Calculated properties

## Cu11O2(AsO4)6 in P-1
r²SCAN+U results
theoretical smallest direct band-gap energy Eg,dir: 1.51 eV

## ZnAlAsSe in R3m
HSE06 results
theoretical smallest direct band-gap energy Eg,dir: 2.47 eV

## Sr5Nb4O15 in P-3c1
HSE06 results
theoretical smallest direct band-gap energy Eg,dir: 4.42 eV
theoretical band gap in the presence of spin-orbit coupling: 4.38 eV
measured: optical gap 4.04 eV (at an unstated temperature, from the onset of diffuse reflectance, on a powder), band gap 4.04 eV (powder, diffuse reflectance onset)

## Sr2CaMoO6 in P21/c
HSE06 results
theoretical smallest direct band-gap energy Eg,dir: 3.83 eV
theoretical band gap in the presence of spin-orbit coupling: 3.78 eV
measured: band gap 2.7 eV (powder, diffuse reflectance), optical gap 2.7 eV (at room temperature, from the onset of optical absorption)